First-principles data

the RPA on the volume (on r2SCAN's orbitals) predicts that triclinic GaSbO4·H2O [No. 2] has a volume in the random-phase approximation of 10.62 A^3/atom.

the RPA on the volume (on r2SCAN's orbitals) gives tetragonal ThMn2Ge2 [No. 139] a volume in the random-phase approximation of 18.57 A^3/atom.

the RPA on the volume (on r2SCAN's orbitals) predicts that LiH2AsO4 [Pna21] has a volume in the random-phase approximation of 11.41 A^3/atom. When it is measured, the volume is 11.31 Å³/atom (diffraction).

the RPA on the volume (on r2SCAN's orbitals) predicts that tetragonal CeTiGe [No. 139] has a volume in the random-phase approximation of 22.58 A^3/atom.

the RPA on the volume (on r2SCAN's orbitals) predicts that MgSO4·H2O [C2/c] has a volume in the random-phase approximation of 9.87 A^3/atom. Experimentally, MgSO4·H2O (C2/c) has a volume of 9.84 Å³/atom (113 K, diffraction).

the RPA on the volume (on r2SCAN's orbitals) gives triclinic Li2SbS3 [No. 2] a volume in the random-phase approximation of 20.92 A^3/atom.

the RPA on the volume (on r2SCAN's orbitals) gives tetragonal ThRuSi3 [No. 107] a volume in the random-phase approximation of 17.66 A^3/atom.

the RPA on the volume (on r2SCAN's orbitals) predicts that triclinic InPO4·H2O [No. 2] has a volume in the random-phase approximation of 10.19 A^3/atom. Measurements on it find a volume of 10.28 Å³/atom (diffraction).

the RPA on the volume (on r2SCAN's orbitals) gives low-pressure Mg3BN3 a volume in the random-phase approximation of 12.38 A^3/atom. As measured, it has a volume of 12.46 Å³/atom (diffraction).

the RPA on the volume (on r2SCAN's orbitals) gives orthorhombic ZrTiCo [No. 74] a volume in the random-phase approximation of 16.32 A^3/atom.

the RPA on the volume (on r2SCAN's orbitals) gives orthorhombic Ba2AgO3 [No. 71] a volume in the random-phase approximation of 18.11 A^3/atom.

the RPA on the volume (on r2SCAN's orbitals) gives Nb2Be17 [R-3m] a volume in the random-phase approximation of 8.81 A^3/atom.

the RPA on the volume (on PBEsol's orbitals) gives Na2InCl5 [Cmcm] a volume in the random-phase approximation of 28.13 A^3/atom.

the RPA on the volume (on r2SCAN's orbitals) predicts that orthorhombic ScNiSi [No. 62] has a volume in the random-phase approximation of 14.90 A^3/atom. In experiments on it, the volume is 14.81 Å³/atom (diffraction).

the RPA on the volume (on r2SCAN's orbitals) predicts that antiperovskite Ca3SbN has a volume in the random-phase approximation of 22.73 A^3/atom. In experiments on it, the volume is 22.87 Å³/atom (diffraction).

the RPA on the volume (on PBEsol's orbitals) gives Na2La2Ti3O10 [I4/mmm] a volume in the random-phase approximation of 12.39 A^3/atom. When Na2La2Ti3O10 (I4/mmm) is measured, the volume is 12.36 Å³/atom (diffraction).

the RPA on the volume (on r2SCAN's orbitals) gives trigonal MgZn2P2 [No. 164] a volume in the random-phase approximation of 17.35 A^3/atom.

the RPA on the volume (on r2SCAN's orbitals) predicts that tetragonal Cd2SiTe4 [No. 121] has a volume in the random-phase approximation of 33.87 A^3/atom.